DFT results

When a neutral Zr vacancy (V_Zr) in hexagonal HfZrNi2Al2 (space group P-62m) (36 atoms/cell) is calculated with DFT-PBE, the D(E) averaged from about 0.4 eV below to about 0.4 eV above EF is 0.576 states/eV per atom.
When the (110) surface of TiMo4 (space group I4/m) (5.0 Å film) is calculated with DFT-PBE, the average nearest-neighbor distance ⟨dNN⟩ is 2.532 Å, the height difference between the highest and lowest nuclei in the film is 3.687 Å and the smallest interatomic separation is 2.492 Å.
We ran DFT-PBE on the (11-20) surface of rhombohedral AlCu (space group R-3m) (thickness t = 4.2 Å) and found that its E_surf is 1.24 J/m^2.
We ran DFT-PBE on Sb replacing Mo (Sb_Mo) in hexagonal MoC (space group P63/mmc) (1/18 substitution) and found that its D(E) averaged from about 0.4 eV below to about 0.4 eV above EF is 0.338 states/eV per atom.
We ran HSE06@PBE on the (100) surface of orthorhombic InGaP2 (space group Pmn21) (thickness t = 6.0 Å) and found that its calculated band gap is 1.17 eV. Measurements on bulk Ga0.5In0.5P (alloy, F-43m) find a band gap of 1.98 eV.
When Mo replacing Cr (Mo_Cr) in trigonal HfZrCrN3 (space group P3m1) (1/6 substitution) is calculated with r2SCAN+rVV10, the D(E) averaged from about 0.4 eV below to about 0.4 eV above EF is 0.276 states/eV per atom, the spin polarisation near the Fermi level is 3.24 %, the total spin moment per cell is 0.783 μ_B and the maximum site-projected spin moment is 2.248 μ_B.
We ran DFT-PBE on zircon-type ScPO4 and found that its lattice constant a is 6.673 Å, its lattice constant c is 5.822 Å, its volumetric mass density is 3.585 g/cc, its average nearest-neighbor distance ⟨dNN⟩ is 1.659 Å and its average nearest-neighbor distance around P (CN = 4) is 1.553 Å. Experimentally, it has a = 6.573, c = 5.792 Å (powder X-ray diffraction) and a density of 3.7 g/cm³ (tetragonal).
When rutile IrO2 is calculated with DFT-PBE (remark: doubtful), the mean atomic volume is 11.0 Å3/atom. Measurements on IrO2 (P42/mnm) find a volume of 10.68 Å³/atom (diffraction).
When barium incorporated on the thorium sublattice in thorium digermanide (space group Cmmm) (25% Ba) is calculated with DFT-r2SCAN, the D(E) averaged from about 0.4 eV below to about 0.4 eV above EF is 0.418 states/eV per atom.
We ran DFT-r2SCAN on the (100) surface of tetragonal Ti4CN (space group I-4m2) (thickness t = 4.2 Å) and found that its D(E) averaged from about 0.2 eV below to about 0.2 eV above EF is 0.747 states/eV per atom.
We ran DFT-PBEsol on the (11-20) surface of rhombohedral TiTaC2 (space group R-3m) (thickness t = 7.7 Å) and found that its average nearest-neighbor distance ⟨dNN⟩ is 2.114 Å, its height difference between the highest and lowest nuclei in the film is 6.177 Å and its smallest interatomic separation is 2.039 Å.
When 2H-GaS is calculated with DFT (LDA), the calculated smallest direct gap is 1.400 eV. Experiment gives it a smallest direct gap of 3.05 eV (hexagonal).
We ran HSE06@PBE on hexagonal MgS (space group P63mc) and found that its calculated largest spacing between adjacent energy levels near the Fermi level is 4.499 eV and its calculated gap between the highest occupied and lowest unoccupied levels is 4.499 eV.
We ran PET-OMat-S+D3(BJ) (machine-learned potential) on a two-dimensional crystal of monoclinic W2MoS3Se3 (space group Cm) (layer count 1) and found that its cleavage energy is 0.52 J/m^2.
When Ga substituting for Nb in TaNbSe2Te2 (space group P-6m2) (1 in 4) is calculated with PBE+D3(BJ), the lattice constant a is 3.554 Å, the lattice constant c is 12.94 Å, the mean distance between the dopant and its 6 nearest neighbours is 2.681 Å and the relative change in volume per atom is 1.228 %.
We ran SevenNet-l3i5 (machine-learned potential) on tetragonal Ce2SnSiO8 (space group I-4m2) and found that its mean atomic volume is 14.3 Å3/atom.
We ran DFT-PBEsol on the (110) surface of rutile (TiO2) (thickness t = 16.2 Å) and found that its CBM depth below vacuum is 5.70 eV. In experiments on TiO2 (rutile, P42/mnm), the electron affinity is 4 eV (single crystal, derived from Au barrier height, assuming effective mass 9 m0, Au Schottky barrier).
We ran DFT (LDA) on monoclinic HfZrAlN3 (space group C2) and found that its calculated band gap is 0.00 eV.
When P replacing Si (P_Si) (site 3 of 3) in 6H-SiC (P doping level: 16.7%) is calculated with DFT-PBE (remark: doubtful), the calculated largest spacing between adjacent energy levels near the Fermi level is 1.040 eV. Experiment gives undoped SiC (6H, P63mc) a band gap of 3.05 eV (298 K).
When SrFe2As2 (space group I4/mmm) is calculated with DFT (LDA) (remark: doubtful: it includes the strain energy of another functional's geometry), the E_form is -0.64 eV per atom.
When Sb substituting for Mo in TiMoN2 (space group P-6m2) (11.1% Sb) is calculated with DFT-PBEsol, the D(E) averaged from about 0.4 eV below to about 0.4 eV above EF is 0.348 states/eV per atom.
When the (110) surface of YScN2 (space group P4/mmm) (11.8 Å film) is calculated with DFT-PBE, the VBM depth below vacuum is 3.21 eV.
When a (11-20) thin film of AlBN2 (thickness t ≈ 7 Å (ordered-cell indices), In substitution at the outermost Al sites) is calculated with PBE0@PBE, the VBM depth below vacuum is 5.27 eV.
We ran PBE+D3(BJ) on the (10-10) surface of rhombohedral MgZnO2 (space group R-3m) (thickness t = 4.4 Å) (remark: doubtful: it includes the strain energy of another functional's geometry) and found that its E_surf is 2.17 J/m^2.